{"compound": "zinc-blende CSi", "method": "r2SCAN meta-GGA", "V/N [Å³ per atom]": 10.3, "measured": "volume = 10.35 Å³/atom (diffraction)"}
{"compound": "ordered Mg₀.₅Zn₀.₅GaAlTeSe₃", "space_group": "P2", "method": "r²SCAN+rVV10", "V/N [Å³ per atom]": 26.0}
{"compound": "Al₃₉Ti₁₉Zr₂", "space_group": "Pmmm", "method": "r2SCAN meta-GGA", "V/N [Å³ per atom]": 16.0}
{"compound": "Ag₆Al₂Ta", "space_group": "I4/mmm", "method": "r2SCAN meta-GGA", "V/N [Å³ per atom]": 16.8}
{"compound": "Tb4Ru7Si6", "space_group": "Im-3m", "method": "r2SCAN meta-GGA", "V/N [Å³ per atom]": 16.5}
{"compound": "Nd8(CN2)3N6", "space_group": "P21/m", "method": "HSE06 hybrid DFT", "V/N [Å³ per atom]": 17.0}
{"compound": "CdIn₅Rh₆", "space_group": "Cmmm", "method": "r2SCAN meta-GGA", "V/N [Å³ per atom]": 16.4}
{"compound": "RbFe12Co14Ga4", "space_group": "P4/mmm", "method": "r2SCAN meta-GGA", "V/N [Å³ per atom]": 13.6}